Computed values

crystal & space group & case & method & remark & result & observed \\
\hline
tetragonal ThIrSi$_{3}$ & #107 & - & HSEsol & - & DOS near E$_{F}$ (about ±0.2 eV) 0.293 states/eV per atom & - \\
hexagonal TaMo$_{3}$Se$_{8}$ & #187 & - & r2SCAN+D3(BJ) & - & length of lattice vector a 3.342 Å; length of lattice vector c 25.90 Å & - \\
monoclinic tungsten diarsenide (WAs$_{2}$) & #12 & Ga at the W position, 1 in 12 & r2SCAN & - & DOS near E$_{F}$ (about ±0.4 eV) 0.392 states/eV per atom & - \\
hexagonal Ba$_{2}$NiSi$_{3}$ & #189 & Sb at the Si position (site 1 of 2), 1 in 18 & r2SCAN+SOC & doubtful: it includes the strain energy of another functional's geometry & substitutional energy -0.18 eV & - \\
tetragonal BaMgPt$_{2}$In & #119 & Ni at the Pt position, 25% Ni & LDA & - & DOS near E$_{F}$ (about ±0.4 eV) 0.503 states/eV per atom & - \\
triclinic In$_{7}$P$_{2}$As$_{4}$Sb & #1 & neutral As vacancy (site 3 of 4), 42-atom cell, from the pure elements & LDA & doubtful & energy of formation 2.35 eV & - \\
triclinic Ca$_{3}$LaPt$_{8}$ & #1 & neutral Pt vacancy (site 4 of 4), 36-atom cell & r2SCAN & - & DOS near E$_{F}$ (about ±0.4 eV) 0.562 states/eV per atom & - \\
tetragonal IrRhCoAl$_{3}$ & #99 & (110) slab, 6.2 Å film & LDA & doubtful: it includes the strain energy of another functional's geometry & surface energy per unit area 2.58 J/m² & - \\
orthorhombic RbKAuSb & #38 & Te at the Sb position (10-fold site), 1 in 8 & r2SCAN+D3(BJ) & - & substitutional energy -0.09 eV & - \\
Ga$_{4}$BP$_{4}$Sb & - & (11$\bar{2}$0) surface slab, about 8 Å thick (on the ordered crystal's own axes) & PBEsol & - & ionisation energy 4.82 eV & - \\
Cd2Zn3Se5 & R3m & neutral Se vacancy (site 2 of 5), 40-atom cell & HSE06 & - & calculated widest DOS gap near the Fermi level E$_{F}$ 1.916 eV; calculated HOMO-LUMO gap 1.916 eV & - \\
cubic Mg$_{2}$VO$_{4}$ & #227 & Au at the vanadium position, 1 in 4 & HSE06 & doubtful & total magnetic moment per cell 1.333 μB & - \\
Pb2Ti4O9F2 & C2/m & - & r2SCAN & - & length of lattice vector a 14.77 Å; unit-cell parameter b 3.818 Å; length of lattice vector c 10.27 Å & a = 14.63, b = 3.83 Å (powder, synchrotron X-ray Rietveld refinement, on the paper's own axes) \\
tetragonal Sc$_{5}$SnBi$_{4}$ & #87 & (110) slab, 13.2 Å film & r2SCAN+SOC & - & WF 4.34 eV & - \\
orthorhombic FeNi$_{2}$Pt$_{4}$ & #71 & - & MS-PBEl & doubtful: it includes the strain energy of another functional's geometry & E$_{form}$ -0.19 eV/atom & - \\
monoclinic Cd$_{2}$Zn$_{3}$S$_{5}$ & #5 & (100) slab, 4.4 Å film & HISS & - & calculated minimum direct band gap 2.891 eV & - \\
trigonal Hf$_{3}$MoC$_{2}$Si$_{2}$ & #156 & neutral C vacancy (next to 6 Hf), 32-atom cell & r2SCAN+D3(BJ)+SOC & - & DOS near E$_{F}$ (about ±0.4 eV) 0.351 states/eV per atom & - \\
tetragonal UCu$_{2}$Ge$_{2}$ & #139 & (100) slab, 7.9 Å film & r2SCAN & - & surface energy per unit area 1.62 J/m² & - \\
monoclinic CaOBr & #12 & nanosheet, 1 layer & HSE06+D3 & - & ionisation energy 8.29 eV & - \\
monoclinic AuAlS$_{2}$ & #13 & (110) slab, 15.7 Å film & LDA & - & E$_{vac}$ − E$_{CBM}$ 5.10 eV & - \\
YZnPS & - & nanosheet & HISS & - & calculated widest DOS gap near the Fermi level E$_{F}$ 2.207 eV; calculated HOMO-LUMO gap 2.207 eV & - \\
orthorhombic Sr$_{2}$Au$_{2}$Bi & #65 & (110) slab, 13.5 Å film & optB88-vdW & - & DOS near E$_{F}$ (about ±0.2 eV) 0.321 states/eV per atom & - \\
MgZrRh & Pnma & (001) surface, 12.2 Å film & PBEsol & - & WF 3.55 eV & - \\
trigonal ScAgTe$_{2}$ & #164 & - & PBEsol & - & K$_{0}$ 63 GPa & - \\
monoclinic GeAsSe & #12 & nanosheet, 1 layer & LDA & - & calculated minimum direct band gap 0.596 eV & - \\
trigonal RuCo$_{7}$Ni$_{4}$ & #156 & Pd at the Ni position (site 4 of 4), 8.33% Pd & PBEsol & - & length of lattice vector a 2.500 Å; length of lattice vector c 23.99 Å; average of the 12 shortest interatomic distances from the doping site 2.517 Å; change in average atomic volume 1.160 % & - \\
monoclinic NbMoWSSe$_{5}$ & #8 & - & LDA & - & DOS near E$_{F}$ (about ±0.4 eV) 0.383 states/eV per atom & - \\
In3P2As & P-4m2 & Fe substituting for In (site 2 of 3), 1 in 24 & MACE-MPA-0 (machine-learned potential) & - & substitutional energy 1.31 eV & - \\
monoclinic Y$_{3}$PAs$_{2}$ & #12 & - & PBEsol & - & volume 23.1 Å³/atom & - \\
cubic Ag$_{4}$InBi & #216 & Al at the In position, 1 in 4 & HSE06 & doubtful: it includes the strain energy of another functional's geometry & substitutional energy 0.72 eV & - \\
Cd5SSe3Te & R3m & - & Stillinger-Weber (force field) & - & volume 28.2 Å³/atom & - \\
YPb2SbO6 & C2/m & neutral Y-on-Sb antisite, 40-atom cell, from the pure elements & HSE06 & doubtful: it includes the strain energy of another functional's geometry & energy of formation -1.14 eV & - \\